r2SCAN meta-GGA run on V5S4 (I4/m) finished: a-axis length = 8.929 Å, c lattice constant = 3.168 Å [experiment: a = 8.988, c = 3.224 Å (diffraction)]
r2SCAN meta-GGA run on Al4 As5 Ga3 P2 (R3m, no. 160), Ge(As) defect (site 1 of 5), 1 of 15 replaced finished: a-axis length = 3.965 Å, c lattice constant = 68.30 Å, mean distance between the dopant and its 4 nearest neighbours = 2.425 Å, volume change per atom = 0.101 %
r2SCAN meta-GGA run on Cr1 Ru2 (Pnma, no. 62) finished: a-axis length = 5.167 Å, b lattice parameter = 4.031 Å, c lattice constant = 7.499 Å, crystallographic density D_x = 10.81 g/cm3, mean nearest-neighbour distance = 2.470 Å, minimum interatomic distance = 2.443 Å
DFT (PBEsol) run on BaTlSb (P63mc) finished: a-axis length = 4.835 Å, c lattice constant = 11.01 Å, crystallographic density D_x = 6.904 g/cm3, mean nearest-neighbour distance = 3.193 Å, minimum interatomic distance = 3.098 Å
r2SCAN meta-GGA run on Mo3 Ta1 W2 (P4/mmm, no. 123), vanadium-for-Ta substitution, 1 of 4 replaced finished: a-axis length = 3.164 Å, c lattice constant = 9.515 Å, mean distance between the dopant and its 8 nearest neighbours = 2.743 Å, volume change per atom = -1.100 %
r2SCAN meta-GGA run on Ba2TiSnO6 (Fm-3m) finished: a-axis length = 8.132 Å
r2SCAN meta-GGA run on YTi2Pd9 (P4/mmm), Cu substituting for Pd (site 4 of 4), 1 in 18 finished: a-axis length = 3.949 Å, c lattice constant = 11.87 Å, mean distance between the dopant and its 12 nearest neighbours = 2.796 Å, volume change per atom = -0.693 %
r2SCAN meta-GGA run on Fe1 Ir4 P3 Y2 (C222, no. 21) finished: a-axis length = 5.703 Å, b lattice parameter = 5.704 Å, c lattice constant = 9.870 Å
r2SCAN meta-GGA run on Cu2 Mg3 Y3 Zn1 (P31m, no. 157) finished: a-axis length = 7.493 Å, c lattice constant = 4.023 Å
r2SCAN meta-GGA run on triiron silicide (Fm-3m, no. 225), Sn(Fe) defect (next to 8 Fe), 1 of 24 replaced finished: a-axis length = 5.679 Å, mean distance between the dopant and its 8 nearest neighbours = 2.488 Å, volume change per atom = 2.944 %
r2SCAN+D3(BJ) run on Bi3 S4 Sb3 Te5 (P1, no. 1) finished: a-axis length = 4.184 Å, b lattice parameter = 10.25 Å, c lattice constant = 11.03 Å, crystallographic density D_x = 6.484 g/cm3, mean nearest-neighbour distance = 2.827 Å, mean interlayer distance = 9.939 Å
r2SCAN meta-GGA run on Rh1 Ta1 (Pmma, no. 51) finished: a-axis length = 13.69 Å, b lattice parameter = 2.854 Å, c lattice constant = 4.801 Å, crystallographic density D_x = 15.07 g/cm3, mean nearest-neighbour distance = 2.745 Å, minimum interatomic distance = 2.731 Å
r2SCAN meta-GGA run on Nb4IrPd3Si4 (Pm), Zr substituting for Nb (site 3 of 4), 1 in 8 finished: a-axis length = 6.466 Å, b lattice parameter = 3.793 Å, c lattice constant = 7.406 Å, mean distance between the dopant and its 13 nearest neighbours = 2.925 Å, volume change per atom = 0.965 %
r2SCAN meta-GGA run on Mo1 S1 Se1, Sb(Se) defect in a sheet, 1 of 12 replaced finished: a-axis length = 3.241 Å, b lattice parameter = 5.639 Å, separation of the outermost nuclei along the surface normal = 3.712 Å, mean distance between the dopant and its 3 nearest neighbours = 2.794 Å, relative change in area per atom = -0.011 %
DFT (PBEsol) run on P1 S3 Zn1, Cd(Zn) defect in a sheet, 1 of 6 replaced finished: a-axis length = 5.928 Å, b lattice parameter = 6.032 Å, separation of the outermost nuclei along the surface normal = 4.215 Å, mean distance between the dopant and its 4 nearest neighbours = 2.661 Å, relative change in area per atom = -0.013 %
r2SCAN meta-GGA run on As1 Cs1 H1 (C2/m, no. 12) finished: a-axis length = 12.15 Å, b lattice parameter = 5.697 Å, c lattice constant = 5.136 Å
r2SCAN meta-GGA run on Nb3 S5 (P1, no. 1) finished: a-axis length = 5.837 Å, b lattice parameter = 7.149 Å, c lattice constant = 7.918 Å
DFT (PBEsol) run on Po1 Ti1 (P6_3/mmc, no. 194) finished: a-axis length = 3.725 Å, c lattice constant = 7.509 Å [experiment: a = 3.992, c = 6.569 Å]
r2SCAN meta-GGA run on As2 Ca2 Sr1 (P-3m1, no. 164), Mg(Ca) defect, 1 of 12 replaced finished: a-axis length = 4.780 Å, c lattice constant = 7.625 Å, mean distance between the dopant and its 4 nearest neighbours = 2.809 Å, volume change per atom = -1.395 %
HSE06 hybrid DFT run on Bi2 O1 S2 (Ibam, no. 72), As(Bi) defect, 1 of 12 replaced finished: a-axis length = 7.087 Å, b lattice parameter = 11.36 Å, c lattice constant = 5.754 Å, mean distance between the dopant and its 2 nearest neighbours = 1.789 Å, volume change per atom = 3.586 %
DFT (PBEsol) run on Li3In2 (R-3m) finished: a-axis length = 4.693 Å, c lattice constant = 14.46 Å, crystallographic density D_x = 4.526 g/cm3, mean nearest-neighbour distance = 2.816 Å, minimum interatomic distance = 2.768 Å [experiment: a = 4.74, c = 14.7 Å (single crystal, single-crystal X-ray diffraction)]
r2SCAN meta-GGA run on Ca1 Ge1 Ni1 (P4/nmm, no. 129), Ga(Ge) defect, 1 of 8 replaced finished: a-axis length = 4.166 Å, c lattice constant = 6.630 Å, mean distance between the dopant and its 4 nearest neighbours = 2.430 Å, volume change per atom = 0.503 %
r2SCAN meta-GGA run on Cu2BiO4 (C2/c), Se substituting for Bi, 1 in 4 finished: a-axis length = 8.062 Å, b lattice parameter = 9.794 Å, c lattice constant = 5.704 Å, mean distance between the dopant and its 8 nearest neighbours = 2.435 Å, volume change per atom = 0.356 %
DFT (PBEsol) run on Te3 V2 (R-3c, no. 167) finished: a-axis length = 6.658 Å, c lattice constant = 17.68 Å